{"formula": "C3H5N9", "sg": "P-1", "case": "at 4.5 GPa", "lab value": "C3H5N9 (P-1) at ambient pressure: volume 9.92 Å³/atom (150 K, diffraction)", "xc": "r2SCAN+D3(BJ)-ATM", "volume [Å³ per atom]": 8.1}
{"formula": "LuGe3O6H3", "sg": "R3m", "xc": "DFT-PBEsol", "volume [Å³ per atom]": 13.9}
{"formula": "NpAl3", "sg": "No. 221", "case": "+4.5% strain applied along the [110] axis", "xc": "DFT (LDA)", "remark": "not the ground state; without LO-TO splitting", "highest zone-center phonon frequency [cm⁻¹]": 284}
{"formula": "Mn5Co", "sg": "No. 47", "xc": "DFT-PBEsol", "formation energy [eV per atom]": 0.02}
{"formula": "MnFe5GeGa", "sg": "No. 38", "xc": "DFT-PBEsol", "volume [Å³ per atom]": 11.4}
{"formula": "TiWNi2Al4", "sg": "No. 25", "xc": "rev-vdW-DF2", "density of states within about 0.2 eV of the Fermi level [states/eV per atom]": 0.627}
{"formula": "ZnVPO6", "sg": "No. 8", "xc": "DFT-HSE06", "density [g/cm³]": 3.737, "mean distance to the nearest neighbour [Å]": 1.637, "lattice constant b [Å]": 3.547, "lattice constant c [Å]": 6.381, "β of the conventional cell [°]": 99.23, "mean distance from the P site to its 6 nearest neighbours [Å]": 1.869}
{"formula": "LuCoGaO4", "sg": "No. 8", "xc": "DFT-HSE06", "volume [Å³ per atom]": 12.0}